First-principles data

PdSi in C2/m (constrained to the NiSi lattice) was studied in optB88-vdW, where its DOS within ~0.2 eV of E_F equals 0.243 states/eV per atom. Within DFT-r2SCAN, Y2NiZn in P4/mmm is found to have a K_0 of 75 GPa. B-Ta2O5 in C2/c (+2% isotropic strain within the (100) plane) was studied in DFT-HSE06, where its V/N equals 12.4 Å³/atom. When unstrained Ta2O5 (Pmmm) is measured, the volume is 12.73 Å³/atom (diffraction). Y5Rh2O12 in C2/m (at 16 GPa) was studied in r2SCAN+rVV10, where its net magnetic moment μ equals 0.16 μB/atom. Within DFT (LDA), Ta2In3 in P4/m is found to have a V/N of 18.9 Å³/atom. Within PET-OMat-S (machine-learned potential), Ta5C4N in R-3m is found to have a K_0 of 308 GPa. La3Cu2Sn4 in C2/m (+2% biaxial strain in the (100) plane) was studied in DFT-r2SCAN, where its V/N equals 27.4 Å³/atom. Within MACE-MPA-0 (machine-learned potential), Sc2FeCo in P4/mmm is found to have an arithmetic mean of the Voigt and Reuss shear moduli of 47.40 GPa, an E_Hill of 125.5 GPa, a C11 of 204.3 GPa, a C12 of 76.14 GPa, a C13 of 75.90 GPa and a C33 of 205.8 GPa. Within r2SCAN+SOC, GeO2 in I41/amd is found to have a calculated minimum direct band gap of 3.617 eV. Experiment gives GeO2 (rutile, P42/mnm) an optical gap of 5.35 eV (direct-allowed transition). Within DFT-r2SCAN, SrMgAg2Au3 in C2 is found to have a V/N of 20.3 Å³/atom. Within DFT-PBEsol, CeIrAl4Ge2 in P4/mmm is found to have a ΔE_f of -0.61 eV per atom. Ce5P4S in Immm was studied in DFT-PBEsol, where its ΔE_f equals -1.60 eV per atom. TaRuCoGa in F-43m (+1% isotropic strain within the (111) plane) was studied in HISS, where its DOS within ~0.2 eV of E_F equals 0.231 states/eV per atom, its spin polarisation near the Fermi level equals 99.97 % and its maximum spin magnetic moment on a single atom equals 1.592 Bohr magnetons. La4Y4SnGe3S2 in Amm2 was studied in DFT-r2SCAN, where its V/N equals 29.2 Å³/atom. Zr2TiS6 in P-31m (P-31m chemical order, 33% hetero-pairs) was studied in r2SCAN+rVV10, where its total energy minus that of the P-31m configuration in which 67% of pairs are unlike equals 3.628 meV/atom. C52H46O4 in P-1 (at 1 GPa) was studied in rev-vdW-DF2, where its calculated E_g equals 1.77 eV.